First-principles data

Mg3Zn3S4Se2 (Cm) was studied in HSE (remark: doubtful: the k-mesh, or the interpolation on it, may be too coarse), where its theoretical largest energy gap near the Fermi level equals 3.353 eV.
Se substituting for S (site 2 of 3) in Ba2Sn3S8 (C2/m) (1 in 16) was studied in HSE, where its theoretical largest energy gap near the Fermi level equals 1.779 eV and its theoretical ε(lowest unoccupied) − ε(highest occupied) equals 1.779 eV.
A Zr_Sn center in Ruddlesden-Popper Ba2SnO4 (substitution level 1/5) was studied in DD-r2SCANH, where its theoretical largest energy gap near the Fermi level equals 5.901 eV and its theoretical ε(lowest unoccupied) − ε(highest occupied) equals 5.901 eV.
Within GGA-PBEsol, Sb substituting for Sn in SrSnGeO5 (C2/c) (1 in 4) is found to have a theoretical largest energy gap near the Fermi level of 2.075 eV and a theoretical ε(lowest unoccupied) − ε(highest occupied) of 0.000 eV.
Within rMS-RPBEl, an O_F center (3-fold site) in beta-Na2ThF6 (substitution level 1/18) (remark: doubtful) is found to have a theoretical largest energy gap near the Fermi level of 3.635 eV.
Within HSE, a neutral V_P center (next to 1 Al and 3 Ga) in Ga5AlN4P2 (R3) (simulation box of 24 atoms) (remark: doubtful: the moment doesn't fit the electron count, so bands are partly filled on this k-mesh) is found to have a theoretical largest energy gap near the Fermi level of 1.477 eV, a theoretical ε(lowest unoccupied) − ε(highest occupied) of 0.000 eV, a total spin moment m_s of the cell of 0.556 μ_B and a largest local magnetic moment (spin contribution) of 0.043 μ_B.
Within HSE, K2NaTlI4 (P2/m) is found to have a theoretical largest energy gap near the Fermi level of 4.140 eV and a theoretical ε(lowest unoccupied) − ε(highest occupied) of 4.140 eV.
A Cd_Hg center (next to 2 Se and 2 Te) in Hg2Zn4SeTe5 (Cm) (substitution level 1/6) was studied in HSE, where its theoretical largest energy gap near the Fermi level equals 1.212 eV and its theoretical ε(lowest unoccupied) − ε(highest occupied) equals 1.212 eV.
Ba substituting for Cs (site 1 of 2) in Cs3RhF6 (R-3) (1 in 9) was studied in WC, where its theoretical largest energy gap near the Fermi level equals 1.512 eV and its theoretical ε(lowest unoccupied) − ε(highest occupied) equals 0.000 eV.
A P_Si center in stishovite (SiO2) (P4_2/mnm) (substitution level 1/8) was studied in HSE (remark: doubtful: a hybrid seldom loses a moment, so this one has probably kept a false state from its start), where its theoretical largest energy gap near the Fermi level equals 4.118 eV, its theoretical ε(lowest unoccupied) − ε(highest occupied) equals 0.000 eV, its total spin moment m_s of the cell equals 0.000 μ_B and its largest local magnetic moment (spin contribution) equals 0.000 μ_B. In experiments on undoped SiO2 (P42/mnm), the optical gap is 8.75 eV (single crystal, 290 K, optical absorption threshold).
A neutral V_Se center in Hg3S2Se (Cm) (simulation box of 36 atoms) was studied in GGA-PBEsol, where its theoretical largest energy gap near the Fermi level equals 0.303 eV and its theoretical ε(lowest unoccupied) − ε(highest occupied) equals 0.303 eV.
GeS2 (Fdd2) was studied in r²SCAN, where its theoretical largest energy gap near the Fermi level equals 2.816 eV and its theoretical ε(lowest unoccupied) − ε(highest occupied) equals 2.816 eV. Experimentally, GeS2 (amorphous) has an optical gap of 3.07 eV.
Within r2SCAN+D3(BJ), a Br_S center in 2H-SnS2 (substitution level 1/18) is found to have a theoretical largest energy gap near the Fermi level of 1.756 eV and a theoretical ε(lowest unoccupied) − ε(highest occupied) of 0.000 eV. As measured, undoped SnS2 (2H polytype, hexagonal layered, P-3m1) has a band gap of 2.25 eV (single crystal, 300 K, FTIR optical absorption).
A Re_Ta center in monoclinic InTaO4 (substitution level 1/4) was studied in RS-DDH (remark: doubtful), where its theoretical largest energy gap near the Fermi level equals 2.455 eV.
Within HSE, a Ba_K center in K2LiCrF6 (Fm-3m) (substitution level 1/8) (remark: doubtful: the run may have ended in a false, metastable or unconverged electronic or spin state) is found to have a theoretical largest energy gap near the Fermi level of 3.946 eV and a theoretical ε(lowest unoccupied) − ε(highest occupied) of 0.431 eV.
Within GGA-PBEsol, vanadium replacing Cr in K2MgH4Cr2O10 (P-1) (substitution level 1/6) (remark: doubtful: the cell isn't fully relaxed) is found to have a theoretical largest energy gap near the Fermi level of 2.646 eV and a theoretical ε(lowest unoccupied) − ε(highest occupied) of 0.022 eV.
Within HSE, In3Ga3Al2N8 (Pm) is found to have a theoretical largest energy gap near the Fermi level of 2.244 eV and a theoretical ε(lowest unoccupied) − ε(highest occupied) of 2.244 eV.
Within r²SCAN, an In_Hg center in HgGa2S2Se2 (C2) (substitution level 1/5) is found to have a theoretical largest energy gap near the Fermi level of 1.543 eV and a theoretical ε(lowest unoccupied) − ε(highest occupied) of 0.000 eV.
Within HSEsol, W3Se2Te4 (P-6m2) is found to have a theoretical largest energy gap near the Fermi level of 0.645 eV and a theoretical ε(lowest unoccupied) − ε(highest occupied) of 0.645 eV.
An O_F center in Hg3S2F2 (I2_13) (with 12.5% oxygen) was studied in GGA-PBEsol, where its theoretical largest energy gap near the Fermi level equals 1.069 eV and its theoretical ε(lowest unoccupied) − ε(highest occupied) equals 0.000 eV.
Within r2SCAN+D3(BJ)-ATM, a neutral In vacancy in YSc3In2N6 (P-3m1) (36-atom cell) (remark: doubtful: the moment doesn't fit the electron count, so bands are partly filled on this k-mesh) is found to have a theoretical largest energy gap near the Fermi level of 1.482 eV and a theoretical ε(lowest unoccupied) − ε(highest occupied) of 0.000 eV.
An Au_Cu center in a sheet of Cu2CrS4 (substitution level 1/8) was studied in HSE, where its theoretical largest energy gap near the Fermi level equals 1.072 eV and its theoretical ε(lowest unoccupied) − ε(highest occupied) equals 1.072 eV.
Within r²SCAN, a neutral V_P center (site 2 of 6) in In3GaAl2P6 (Cm) (simulation box of 36 atoms) is found to have a theoretical largest energy gap near the Fermi level of 0.931 eV and a theoretical ε(lowest unoccupied) − ε(highest occupied) of 0.000 eV.
Within HSE, a Cd_Fe center in LiFeSn2O6 (C2/c) (substitution level 1/4) (remark: not the ground state) is found to have a theoretical largest energy gap near the Fermi level of 2.564 eV, a theoretical ε(lowest unoccupied) − ε(highest occupied) of 0.070 eV, a total spin moment m_s of the cell of 14 μ_B and a largest local magnetic moment (spin contribution) of 4.104 μ_B.
Within HSEsol, a Cr_Mg center in trirutile MgBi2O6 (substitution level 1/4) (remark: doubtful: the moment doesn't fit the electron count, so bands are partly filled on this k-mesh) is found to have a theoretical largest energy gap near the Fermi level of 0.339 eV, a theoretical ε(lowest unoccupied) − ε(highest occupied) of 0.000 eV, a total spin moment m_s of the cell of 2.75 μ_B and a largest local magnetic moment (spin contribution) of 2.830 μ_B. Experimentally, undoped MgBi2O6 (P42/mnm) has an optical gap of 1.61 eV (diffuse reflectance).
Within rSCAN, ScAgSe2 (P-3m1) is found to have a theoretical largest energy gap near the Fermi level of 0.960 eV and a theoretical ε(lowest unoccupied) − ε(highest occupied) of 0.960 eV.
Within HSE12s, a Pd_B center in zinc-blende BAs (substitution level 1/27) is found to have a theoretical largest energy gap near the Fermi level of 0.313 eV and a theoretical ε(lowest unoccupied) − ε(highest occupied) of 0.000 eV. As measured, undoped BAs (cubic (zinc blende), F-43m) has a band gap of 1.82 eV (single crystal, 300 K, UV-visible absorption).
Within HSE, MgAg2SnS4 (P-42m) is found to have a theoretical largest energy gap near the Fermi level of 1.658 eV and a theoretical ε(lowest unoccupied) − ε(highest occupied) of 1.658 eV.
Within GGA-PBEsol, SrCeN2 (R-3m) is found to have a theoretical largest energy gap near the Fermi level of 1.016 eV and a theoretical ε(lowest unoccupied) − ε(highest occupied) of 1.016 eV.
Within r²SCAN, a neutral V_O center (site 1 of 2) in CsRbLa2O4 (P-6m2) (simulation box of 32 atoms) is found to have a theoretical largest energy gap near the Fermi level of 3.020 eV and a theoretical ε(lowest unoccupied) − ε(highest occupied) of 0.025 eV.
A F_O center in Sr2FeTaO6 (Fm-3m) (substitution level 1/24) was studied in r2SCANh (remark: not the ground state; doubtful: the cell isn't fully relaxed), where its theoretical largest energy gap near the Fermi level equals 1.933 eV, its theoretical ε(lowest unoccupied) − ε(highest occupied) equals 0.000 eV, its total spin moment m_s of the cell equals 19 μ_B and its largest local magnetic moment (spin contribution) equals 4.067 μ_B. Experiment gives Sr2FeTaO6 (alloy, Pnma) a band gap of 2.08 eV (nanostructure, diffuse reflectance).
B5N3P2 (Imm2) was studied in HSE, where its theoretical largest energy gap near the Fermi level equals 0.766 eV and its theoretical ε(lowest unoccupied) − ε(highest occupied) equals 0.766 eV.